{"formula": "tetragonal Ba₄SbP", "sg": "P4/mmm", "xc": "r2SCAN", "ρ0λ along c [10⁻¹⁶ Ω m²]": 41.34}
{"formula": "triclinic lanthanum gold sulfide La₃AuS₆", "sg": "P1̄", "case": "(001) biaxial strain, ε = -3.6%", "xc": "PBEsol", "volume per atom [Å³/atom]": 24.3}
{"formula": "tetragonal sodium bismuth titanium oxide NaBiTi₂O₆", "sg": "P4mm", "experimental value": "Bi0.5Na0.5TiO3 (rhombohedral perovskite, R3c): band gap 3.3 eV", "xc": "HSE06", "calculated bandgap [eV]": 3.82}
{"formula": "Heusler FeCo₂Ga", "case": "(001) biaxial strain, ε = +0.8%", "xc": "r2SCAN", "lowest zone-centre optic mode frequency (negative when imaginary) [cm-1]": 219.8}
{"formula": "monoclinic intermetallic CoCu₂Al₃", "sg": "C2/m", "xc": "HSE06", "calculated bandgap [eV]": 0.00}
{"formula": "tetragonal bismuth aluminum oxide BiAlO₃", "sg": "P4mm", "case": "external pressure of 5 GPa", "xc": "HSE06", "ΔV/V0 [%]": -9.092}
{"formula": "cubic intermetallic MgTlBi", "sg": "F4̄3m", "xc": "LDA", "formation enthalpy [eV atom⁻¹]": -0.13}
{"formula": "rhombohedral intermetallic Mg₂Pb₃", "sg": "R3̄m", "case": "shear strain of +1.2% between the [0001] and [112̄0] directions", "xc": "LDA", "average DOS within approximately ±0.2 eV of the Fermi level [states/eV per atom]": 0.473, "elastic strain energy [meV atom⁻¹]": -0.279, "shear stress component [GPa]": -0.077}
{"formula": "rhombohedral Ba₄SSe₃", "sg": "R3̄m", "xc": "PBEsol", "harmonic mean of the directional hole effective masses [m₀]": 0.490, "isotropic shear modulus μ (Hill approximation) [GPa]": 23.50, "polycrystalline Young's modulus (Hill) [GPa]": 59.34, "elastic modulus C11 [GPa]": 71.19, "elastic modulus C12 [GPa]": 22.98}
{"formula": "rhombohedral lithium beryllium phosphide LiBeP", "sg": "R3̄m", "xc": "HSE06", "calculated lowest direct band-gap energy E_dir [eV]": 2.955}
{"formula": "tetragonal gallium phosphide GaP", "sg": "P4₂/mnm", "experimental value": "GaP (F-43m): smallest direct gap 2.74 eV", "xc": "HSE06", "calculated lowest direct band-gap energy E_dir [eV]": 2.121}
{"formula": "rock-salt ScS", "sg": "Fm-3m", "case": "-2.25% uniaxial strain along [001]", "experimental value": "unstrained ScS (Fm-3m): volume 17.23 Å³/atom (diffraction)", "xc": "HSE06", "volume per atom [Å³/atom]": 17.1}
{"formula": "orthorhombic magnesium lithium vanadium oxide MgLiVO₄", "sg": "Cmcm", "case": "external pressure of 5 GPa", "xc": "LDA", "mean electronic dielectric constant ε∞": 3.683, "static refractive index n(0) averaged over directions": 1.919}
{"formula": "Cs2PdCl6", "sg": "Fm-3m", "experimental value": "highest zone-centre phonon 338 cm⁻¹ (powder, far-infrared ATR peak)", "xc": "PBEsol", "remark": "without LO-TO splitting", "highest optical phonon frequency at Γ [cm-1]": 338}
{"formula": "tetragonal copper indium aluminum telluride CuIn₄AlTe₈", "sg": "P4̄2m", "xc": "r2SCAN", "volume per atom [Å³/atom]": 34.4}
{"formula": "In", "sg": "I4/mmm", "case": "+2% uniaxial strain along [001], other dimensions held", "xc": "BLYP", "product of resistivity and electron mean free path in the ab plane [10⁻¹⁶ Ω m²]": 8.938, "ρ0λ along c [10⁻¹⁶ Ω m²]": 9.415}
{"formula": "tetragonal intermetallic Pt₂AgCu₅", "sg": "P4/mmm", "xc": "PBEsol", "compression modulus [GPa]": 190}
{"formula": "hexagonal Sr₂Zn₂GeSn", "sg": "P6̄m2", "xc": "r2SCAN", "remark": "without LO-TO splitting", "highest optical phonon frequency at Γ [cm-1]": 214}
{"formula": "tetragonal tantalum sulfide Ta₃S₂", "sg": "I4/mmm", "experimental value": "Ta3S2 (Aem2): volume 18.05 Å³/atom (diffraction)", "xc": "rev-vdW-DF2", "volume per atom [Å³/atom]": 17.2}
{"formula": "cubic intermetallic Pd₃Al", "sg": "Pm3̄m", "case": "with the lattice vectors of Pd₃In", "xc": "PBEsol", "calculated bandgap [eV]": 0.00}
{"formula": "ZnAu2Sn", "sg": "Pm", "xc": "PBEsol", "remark": "without LO-TO splitting", "highest optical phonon frequency at Γ [cm-1]": 165}
{"formula": "orthorhombic lanthanum yttrium arsenide La₃YAs₄", "sg": "Cmmm", "case": "with the lattice vectors of La₃YSb₄", "xc": "r2SCAN", "mean distance to the closest neighbouring atom [Å]": 3.214, "⟨d⟩ from the As site to its 6 NNs [Å]": 3.239}
{"formula": "monoclinic TlPS₂Se₂", "sg": "C2", "xc": "PET-OMAD-S+D3(BJ) (machine-learned potential)", "lowest zone-centre optic mode frequency (negative when imaginary) [cm-1]": 45.77, "Tr(κL)/3 at room temperature [W/m-K]": 0.803, "average κL at room temperature (isotopically pure) [W/m-K]": 0.809}
{"formula": "trigonal GaAsSiTe", "sg": "P3m1", "xc": "HSE06+D3(BJ)", "calculated lowest direct band-gap energy E_dir [eV]": 0.627, "harmonic mean of the directional hole effective masses [m₀]": 0.192}